First-principles data

- ilmenite (iron titanium trioxide): r2SCAN+D3 formation enthalpy -2.56 eV per atom; vs measured: formation enthalpy = -1232 kJ/mol (ilmenite, 298 K)
- YInO₃ (yttrium indate) [P6₃cm, no. 185]: r2SCAN cohesion energy 5.87 eV per atom
- tongbaite (trichromium dicarbide): BEEF-vdW effective isotropic shear modulus μ 170 GPa, aggregate Young's modulus 433 GPa, isotropic Poisson's ratio 0.271, stiffness matrix element C11 480 GPa, stiffness matrix element C12 216 GPa, stiffness matrix element C13 226 GPa; vs measured: shear modulus = 182 GPa (polycrystal, ultrasonic interferometry), Young's modulus = 380 GPa (orthorhombic), Poisson's ratio = 0.28
- K₃B₆O₁₀Br [R3m, no. 160]: r2SCAN+rVV10 formation enthalpy -2.57 eV per atom
- orthorhombic terbium manganite: r2SCAN+D4 (remark: the highest polar mode's) TO(Γ) frequency 591 cm⁻¹
- CsMnBr₃ (caesium manganese bromide) [P6₃/mmc, no. 194]: MS2 effective isotropic shear modulus μ 6.17 GPa, aggregate Young's modulus 16.1 GPa, isotropic Poisson's ratio 0.307, stiffness matrix element C11 25.1 GPa, stiffness matrix element C12 8.5 GPa, stiffness matrix element C13 5.2 GPa
- B2 ScAl: rVV10 formation enthalpy -0.45 eV per atom
- C15 TaV₂: rev-vdW-DF2 formation enthalpy -0.10 eV per atom
- BiMn2O5 [Pbam]: PBEsol cell parameter a 7.428 Å, b lattice parameter 8.534 Å, c-axis length 5.687 Å; vs measured: a = 7.53, b = 8.528, c = 5.754 Å (orthorhombic Pbam, phase P1 (magnetic ground state), 10 K, synchrotron powder XRD, on the paper's own axes)
- CeCu₂Si₂ [I4/mmm, no. 139]: LDA net spin moment 0.00 Bohr magnetons per atom
- Ni₂TiSn [Fm3̄m, no. 225]: optB86b-vdW formation enthalpy -0.46 eV per atom; vs measured: formation enthalpy = -187 kJ/mol, or -0.485 eV/atom (298 K, direct reaction calorimetry)
- cubic spinel zinc gallium oxide: revPBE (remark: the highest of several) longitudinal optical phonon frequency at the Γ point 611 cm⁻¹
- hcp Co [P63/mmc]: revPBE+D3 volume per atom 10.4 Å^3/atom; vs measured: volume = 11.07 Å³/atom (diffraction)
- hafnium tin carbide MAX phase: rVV10 stiffness matrix element C33 240 GPa, stiffness matrix element C44 93.6 GPa, stiffness matrix element C66 85.0 GPa
- rock-salt CaS [Fm-3m], on the r2SCAN structure: r2SCAN with independent particles and HSE06's gap optical dielectric constant 4.50
- zinc-blende GaP [F-43m]: SCAN calculated smallest direct band-gap energy E_g,dir 2.27 eV; vs measured: smallest direct gap = 2.74 eV (approximate)